First-principles data

Sn2S3Se (space group Cm), +1.2% biaxial strain in the (100) plane by PBE+D3(BJ) (remark: doubtful) => CBM effective mass 0.34 m_0
oP10-iron tetraboride, under biaxial strain of -0.8% in the (100) plane by PBEsol => DOS within ~0.2 eV of E_F 0.334 states/eV per atom, strain energy E_s 1.970 meV atom⁻¹, mean in-plane stress σ_∥ (positive = tensile) -5.313 GPa
trigonal Sc2Ge2Te5 (space group P-3m1, No. 164), under biaxial strain of -0.8% in the (0001) plane by rev-vdW-DF2 => volume 28.2 Å^3/atom
orthorhombic ZrTiGe2 (space group Pmma, No. 51), under biaxial strain of +1% in the (001) plane by PBEsol => DOS within ~0.4 eV of E_F 0.563 states/eV per atom, strain energy E_s 2.278 meV atom⁻¹, mean in-plane stress σ_∥ (positive = tensile) 1.909 GPa
La2YAlO6 (space group Pm) by PBE => incompressibility 90 GPa
tetragonal PdNi6Al (space group P4/mmm, No. 123) by EAM (force field) => volume 12.1 Å^3/atom
tetragonal KLaZr2O6 (space group P4/mmm, No. 123) by PBEsol => volume 13.9 Å^3/atom
rhombohedral Ge2Si3 (space group R-3m, No. 166), under biaxial strain of +4.5% in the (11-20) plane by LAK => strain energy E_s 51.13 meV atom⁻¹, mean in-plane stress σ_∥ (positive = tensile) 7.758 GPa
trigonal Ga3AlN4 (space group P3m1, No. 156), under biaxial strain of +1% in the (0001) plane by r²SCAN => strain energy E_s 3.137 meV atom⁻¹, mean in-plane stress σ_∥ (positive = tensile) 4.441 GPa
monoclinic VMoSi4 (space group C2/m, No. 12) by AM05 => theoretical E_g 0.00 eV
triclinic Ni6ZnO8 (space group P-1, No. 2) by PBE+U => unit-cell parameter a 6.499 Å, unit-cell parameter b 6.505 Å, lattice parameter c 6.512 Å
rhombohedral LaVO3 (lanthanum vanadium trioxide) (space group R-3c, No. 167), in the LaNiO3 lattice by PBEsol+U => DOS within ~0.2 eV of E_F 0.523 states/eV per atom, near-E_F spin polarization 100 %, maximum spin magnetic moment on a single atom 1.820 μ_B [lab value: unstrained LaVO3 (distorted perovskite, Pnma): ordered moment 1.3 μB (for V, neutron scattering)]
cubic La2FeAlO6 (space group Fm-3m, No. 225) by LAK (remark: doubtful: the cell isn't fully relaxed) => volume 11.4 Å^3/atom
hexagonal In2SeS (space group P-6m2, No. 187) by GW (G0W0 from PBE) => theoretical lowest direct band-gap energy E_dir 1.191 eV
cubic WO3 (tungstic oxide) (space group Pm-3m, No. 221) by GW (G0W0 from PBE) => theoretical E_g 0.89 eV [lab value: WO3 (P21/c): band gap 2.8 eV (n-type)]
α-quartz silicon(IV) oxide (space group P3221, No. 154), under biaxial strain of +1.2% in the (0001) plane by HSE06@PBE => theoretical lowest direct band-gap energy E_dir 7.916 eV [lab value: unstrained SiO2 (P42/mnm): optical gap 8.75 eV (single crystal, 290 K, optical absorption threshold)]